Calculated properties

HSE06 with spin-orbit coupling gives monoclinic BiZnO$_{2}$Cl [#11] a HSE06+SOC band gap of 4.32 eV, a VB-edge spin splitting Δ$_{v}$ from HSE06 of 0.000 meV, a VBM Rashba splitting coefficient calculated with HSE06 of 0.00 eV Å, a HSE06 spin-splitting energy ΔE at the CBM of 0.000 meV, a HSE06 conduction-band-edge Rashba constant of 0.00 eV Å and a valley splitting energy at the top of the valence band with the HSE06 hybrid functional of 0.000 meV.
r²SCAN+rVV10 predicts that SrLaAsTe [P4/mmm] has a magnetic moment per atom of 0.00 μB/atom.
r²SCAN+rVV10 predicts that Cs2CeCl6 [Fm-3m] has a ρ of 3.55 g/cm^3, a ΔE vs. competing phases of 8 meV/atom and a cohesive energy of 3.95 eV atom⁻¹.
DFT-r2SCAN gives monoclinic CsMgPO$_{4}$ [#14] a ρ of 3.50 g/cm^3, a ΔE vs. competing phases of -51 meV/atom and a cohesive energy of 5.18 eV atom⁻¹.
DFT-PBE predicts that Ca2IrN3 [I4mm] has a ΔE$_{f}$ of -0.55 eV atom⁻¹.
DFT-PBE gives tetragonal Cs$_{4}$RbCl$_{5}$ [#87] a ΔE$_{f}$ of -2.00 eV atom⁻¹.
As measured, Tl2HgSnSe4 (I-42m) has a band gap of 1.26 eV. DFT-PBE predicts that Tl2HgSnSe4 [I-42m] has a calculated electronic band gap of 0.78 eV.
DFT-r2SCAN gives YAuSb [F-43m] a magnetic moment per atom of 0.00 μB/atom.
DFT-r2SCAN gives trigonal K$_{2}$PtF$_{6}$ [#164] a K$_{0}$ of 33 GPa.
DFT-r2SCAN predicts that CsSi [Cmcm] has a magnetic moment per atom of 0.00 μB/atom.
DFT-PBE gives tetragonal Cs2CeI6 [P4/mnc] a magnetic moment per atom of 0.00 μB/atom.
DFT-r2SCAN gives rhombohedral NaGdS$_{2}$ [#166] a ΔE$_{f}$ of -2.10 eV atom⁻¹.
r²SCAN+rVV10 gives trigonal CoBr$_{2}$Cl$_{2}$ [#164] a volume per atom of 24.8 Å^3/atom.
r²SCAN+rVV10 predicts that orthorhombic Cs$_{3}$FeO$_{3}$ [#38] has a volume per atom of 24.2 Å^3/atom.
r²SCAN+rVV10 gives rhombohedral Cs$_{3}$W$_{2}$Br$_{9}$ [#160] a ρ of 5.30 g/cm^3 and a cohesive energy of 3.50 eV atom⁻¹.
DFT-r2SCAN gives tetragonal NaPt$_{6}$Zn$_{4}$In [#123] a volume per atom of 15.0 Å^3/atom.